Simulation summary

crystal; symmetry; method; remark; E_f [eV atom⁻¹]; observed
monoclinic dicopper tin trisulfide; -; DFT (PBE); doubtful: it includes the strain energy of another functional's geometry; -0.28; formation enthalpy = -263.8 kJ/mol (powder, measured enthalpy of 2CuS + SnS reaction)
cubic Br3 Ga1 La3; Pm-3m, no. 221; DFT (PBE); -; -1.50; -
trigonal Cu1 S2 Zn1; P3m1, no. 156; r2SCAN meta-GGA; doubtful: it includes the strain energy of another functional's geometry; -0.61; -
Pb2Si3CGe4; Cm; DFT (PBE); -; 0.34; -
BiSbSeTe2; R3m; PBE+D3(BJ); -; -0.24; -
monoclinic ordered Hf0.5Zr0.5O2; P2_1/c, no. 14; DFT-LDA; doubtful: it includes the strain energy of another functional's geometry; -3.90; -
hexagonal Hf1 Re2; P6_3/mmc, no. 194; DFT (PBEsol); -; -0.39; -
trigonal Al1 In1 P1 Sb1; P3m1, no. 156; DFT (PBE); -; -0.15; -